{"formula": "Ba2PtOsN2", "sg": "P-3m1", "xc": "r2SCAN+rVV10", "total magnetic moment per atom [μB/atom]": 0.0}
{"formula": "Cs₂AgCl₄", "sg": "No. 123", "xc": "hybrid DFT (HSE06)", "calculated band gap [eV]": 1.7}
{"formula": "MnFeO₃(OH)", "sg": "No. 4", "xc": "r2SCAN+U", "maximum atomic magnetic moment μ_max [Bohr magnetons]": 3.90, "saturation magnetic polarisation Js [T]": 0.00, "FM stabilisation energy against the most favourable competing order [meV per magnetic atom]": -49.8}
{"formula": "ordered K₀.₅Na₀.₅MnO₂", "sg": "No. 31", "xc": "r2SCAN+U+rVV10", "maximum atomic magnetic moment μ_max [Bohr magnetons]": 3.30, "saturation magnetic polarisation Js [T]": 0.00, "FM stabilisation energy against the most favourable competing order [meV per magnetic atom]": -61.8}
{"formula": "GePN₃", "sg": "No. 33", "xc": "r2SCAN+rVV10", "density ρ [g/cm³]": 4.11, "E_compound − E_competing phases [meV atom⁻¹]": 27, "cohesive energy per atom [eV/atom]": 4.72}
{"formula": "LaCo", "sg": "No. 166", "xc": "DFT (r2SCAN)", "total magnetic moment per atom [μB/atom]": 0.0}
{"formula": "Tm2Ir5B2", "sg": "R-3m", "xc": "DFT-PBE", "bulk modulus [GPa]": 222}
{"formula": "orthorhombic ytterbium orthoaluminate", "measured": "optical gap 5.0 eV (295 K, optical absorption edge)", "xc": "hybrid DFT (HSE06)", "calculated minimum direct band gap [eV]": 4.63, "density ρ [g/cm³]": 8.27, "E_compound − E_competing phases [meV atom⁻¹]": 25}
{"formula": "CsTaSe₃", "sg": "No. 36", "xc": "r2SCAN+rVV10", "density ρ [g/cm³]": 6.05, "E_compound − E_competing phases [meV atom⁻¹]": -38, "cohesive energy per atom [eV/atom]": 4.62}
{"formula": "Na₂CoTiO₄", "sg": "No. 13", "xc": "DFT (r2SCAN)", "calculated band gap [eV]": 1.1}
{"formula": "CoS", "sg": "F-43m", "measured": "CoS (P63/mmc): density 5.45 g/cm³ (sulfur-rich CoS1+x, x = 0.04-0.13)", "xc": "r2SCANh", "calculated minimum direct band gap [eV]": 2.46, "density ρ [g/cm³]": 4.05}
{"formula": "CuCr2Se3Cl", "sg": "R-3m", "measured": "CuCr2Se3Cl (spinel, Fd-3m): saturation moment per atom 0.629 μB", "xc": "r2SCAN+rVV10", "total magnetic moment per atom [μB/atom]": 0.9}
{"formula": "BaCdBi2", "sg": "I4/mmm", "xc": "DFT (r2SCAN)", "average volume per atom [Å3/atom]": 34}
{"formula": "Ti₂RuP₃", "sg": "No. 167", "xc": "DFT (r2SCAN)", "average volume per atom [Å3/atom]": 15}
{"formula": "Ta₃Ni₃B₂P", "sg": "No. 189", "xc": "DFT (r2SCAN)", "density ρ [g/cm³]": 12.32, "E_compound − E_competing phases [meV atom⁻¹]": 58, "cohesive energy per atom [eV/atom]": 6.62, "density of states at the Fermi level [per eV per atom]": 0.45}
{"formula": "Si₂BON₃", "sg": "No. 167", "xc": "DFT (r2SCAN)", "formation energy from the elements [eV/atom]": -1.7}